DFT results

* Ta₂O₅ in Pmmn, no. 59, +1% biaxial strain parallel to (100): PBEsol lattice constant a 3.817 Å, lattice constant b 13.14 Å, lattice constant c 3.905 Å, density 7.489 g/cm³, mean distance to the nearest neighbour 1.912 Å, shortest distance from O to its first shell of neighbours 1.875 Å; vs lab value: unstrained Ta2O5 (phase not stated): density = 8.2 g/cm³ (given as specific gravity)
* GaTe, two-dimensional (2D) nanosheet, ε_biax = +0.75% in plane: PBE+D3(BJ) lowest optical phonon at the zone centre (negative if imaginary) 41.69 cm⁻¹
* NiPtCo in P3m1, no. 156: PBEsol (remark: not the ground state; doubtful) density of states within about 0.4 eV of the Fermi level 1.309 states/eV per atom, largest spin moment on one atom 1.805 μB
* wurtzite InP, +1.6% strain applied along the [11̄00] axis: PBE volume 26.5 Å³/atom; vs lab value: unstrained InP (F-43m): volume = 25.03 Å³/atom (diffraction)
* Zn₂SnSiO₆ in R3, no. 146, +2.4% biaxial strain parallel to (0001): mBJ computed smallest direct gap 4.032 eV
* Janus SnSSe: PBE+D3(BJ) elastic constant C33 31.08 GPa, elastic constant C44 10.87 GPa
* HfZrTi₂Si₂Ge₂ in Pm, no. 6, -2% biaxial strain parallel to (100): MACE-MPA-0 (machine-learned potential) volume 16.3 Å³/atom
* CdZn5S5Se in P3m1, +1.6% biaxial strain in the (10-10) plane, other dimensions held: PBE mean distance to the nearest neighbour 2.407 Å, shortest distance from Se to its first shell of neighbours 2.465 Å, longest distance from Se to its first shell of neighbours 2.511 Å
* AlN in Fm3̄m, no. 225: GW (G0W0@PBE) computed smallest direct gap 7.431 eV; vs lab value: AlN (F-43m): smallest direct gap = 5.93 eV (film, spectroscopic ellipsometry)
* Sb₃AlB₂P₆ in P31m, no. 157: PET-MAD-S 1.6 (machine-learned potential) bulk modulus 43 GPa
* GaPO₄ in Pnma, no. 62: rSCAN hole mass (harmonic mean over directions) 1.865 m_e
* TiCrAlC in P3m1, no. 156: SevenNet-l3i5 (machine-learned potential) volume 12.5 Å³/atom
* W₂SSe₃, two-dimensional (2D) nanosheet, ε_biax = +0.5% in plane: PBE work function 5.12 eV
* HgF in I4/mmm, no. 139: GLLB-SC computed band gap 1.84 eV
* NiC₃P₄ in I4̄2m, no. 121: LDA volume 11.1 Å³/atom
* Al2NP in P3m1, -1% biaxial strain in the (0001) plane: PBEsol+D3(BJ) volume 14.6 Å³/atom